First-principles data

At the r2SCAN level, Ni5Pt10CuZn3Al [Pm] shows an average volume per atom of 13.5 Å³/atom.
At the r2SCAN level, trigonal Co2NiBe3 [P-3m1] shows a modulus of rigidity of 141 GPa and a Young modulus of 342 GPa.
According to RPBE, hexagonal AcPtSn(10-10) [P-62m] has an E_ad of C using RPBE of 2.89 eV, a CH3 adsorption energy (RPBE) of 0.51 eV and a relative adsorption energy E_ad(C) − E_ad(CH3) at the RPBE level of 2.38 eV.
According to r2SCAN+rVV10, cubic ordered K0.75Li0.25Si [P213] has an average volume per atom of 29.0 Å³/atom.
According to HSE06, V2O5 [C2/m] has an average volume per atom of 14.3 Å³/atom. As measured, V2O5 (Pmmn) has a volume of 12.65 Å³/atom (diffraction).
At the PET-MAD level, trigonal NiZr7Te14(0001) [P-3] shows a MLIP molecular adsorption energy of H2O (MLIP-relaxed structures) of -0.56 eV.
According to LDA, orthorhombic Ta3Be2Si(130) [Cmcm] has a work function φ of 4.80 eV.
At the G₀W₀@r2SCAN level, Sr2SiS4 [P21/m] shows a smallest vertical quasi-particle gap at the G₀W₀ level with an r²SCAN reference of 4.95 eV and a minimum direct gap minus fundamental gap from G0W0 on top of r2SCAN of 0.13 eV. When it is measured, the band gap is 4.35 eV (monoclinic P21/m, powder, diffuse reflectance).
At the r2SCAN+rVV10 level, CsGaSe2-mC16 [C2/c] shows a mass per unit volume of 4.50 g/cm3, a signed distance to the hull of all other phases (positive above) of 24 meV/atom and a cohesive energy of 3.46 eV/atom.
At the r2SCAN level, tetragonal W5B2S [I4/mcm] shows a ΔH_f of 0.05 eV/atom.
According to HSE06 (on a learned potential's structures, which DFT didn't relax again where its forces were small, with any size correction from that potential's own relaxations, and in HSE06's lattice), pyrochlore La2Zr2O7 has an E_m (Cu_i, lowest-barrier path, HSE06) of 1.26 eV.
At the r2SCAN level, triclinic K8Sr8BiV7O32 [P1] shows a bulk modulus of 57 GPa.